Formula & Symmetry & System & Theory & Remark & Result & expt. \\
\hline
OsGa31Sb8As24 & Cm & - & r2SCAN+rVV10 & - & volume 23.9 Å³ per atom & - \\
Ta2Cr2C3 & R-3m & - & r2SCAN meta-GGA & - & volume 11.2 Å³ per atom & - \\
Ta4VGe3 & I4/mcm & - & r2SCAN meta-GGA & - & magnetic moment per atom 0.00 μB per atom & - \\
La3Ru8B6 & Fmmm & (113) surface & r2SCAN meta-GGA & - & work function Φ 3.24 eV & - \\
Sn3As4 & P-43m & - & r2SCAN+rVV10 & - & K0 45 GPa & - \\
Cu2VO3(PO4) & Cm & - & r2SCAN+U+rVV10 & - & maximum magnetic moment on an individual atom 0.73 μB; μ0M 0.00 T; E(lowest non-FM order) − E(FM) -3 meV per magnetic atom & - \\
YRh6As4 & P-6m2 & - & r2SCAN meta-GGA & - & elastic shear modulus 60 GPa; E-modulus 163 GPa & - \\
Ni3Pt2(01-1) slab & P-1 & - & PET-MAD, on structures that it relaxed and DFT didn't & on (01−1), next to Ni & dissociative adsorption barrier of gas-phase CO (MLIP, on MLIP-relaxed structures) 0.63 eV; ΔE‡(CO* dissociation, MLIP//MLIP) 3.04 eV; transition-state energy ETS for dissociative adsorption of CO (ML force field for both relaxation and energies) 0.63 eV & - \\
Zr8GeSi7 & P-1 & - & r2SCAN meta-GGA & - & K0 147 GPa & - \\
MgV11Ga8C4 & C2 & no spin & r2SCAN meta-GGA & - & density 6.74 g/cm3; E_coh per atom 4.81 eV/atom; total density of states (TDOS) at EF 0.536 per eV per atom & - \\
SrSiP2 & C2/c & (111) surface & r2SCAN meta-GGA & - & work function Φ 3.55 eV & - \\
RhPt2Bi4 & C2/m & - & r2SCAN meta-GGA & - & K0 88 GPa & - \\
Zn8PdAl15O32 & C2/m & - & r2SCANh & the magnetic order is undecided & magnetic moment per atom 0.02 μB per atom & - \\
Sc8Sb4Te3(010) slab & C2/m & - & r2SCAN meta-GGA & - & γ_surf 0.49 J/m2 & - \\
Bi7Ge8NbTe20 & Cm & - & r2SCAN+rVV10 & the magnetic order is undecided & magnetic moment per atom 0.06 μB per atom & - \\
Cs2PbTe2 & Ibam & - & HSE06 hybrid DFT & - & calculated smallest direct gap 2.16 eV; calculated band gap including spin-orbit coupling 1.80 eV & - \\
Ga2V3O8 & Cmce & - & HSE06 hybrid DFT & - & calculated smallest direct gap 1.04 eV; calculated band gap including spin-orbit coupling 0.95 eV & - \\
Hg2GeSe4 & I-4 & - & HSE06+D3 & - & volume 25.4 Å³ per atom & volume 25.87 Å³/atom (150 K, diffraction) \\
NdNiSb & F-43m & (100) surface, no spin & r2SCAN meta-GGA & may be polar & γ_surf 1.13 J/m2 & - \\
MgZnTeSe & R3m & - & r2SCAN meta-GGA & - & volume 27.6 Å³ per atom & - \\
Zn15CoV16O48 & P1 & - & r2SCAN+U & - & calculated band-gap energy 1.01 eV & - \\
Ba2CaUO6(011) slab & P21/c & - & r2SCAN meta-GGA & - & γ_surf 1.02 J/m2 & - \\
Ca3Au2Bi2(131) slab & Cmmm & - & r2SCAN meta-GGA & - & work function Φ 3.53 eV & - \\
scheelite-type SrZnF4 & - & - & HSE06 hybrid DFT & - & calculated smallest direct gap 7.68 eV & - \\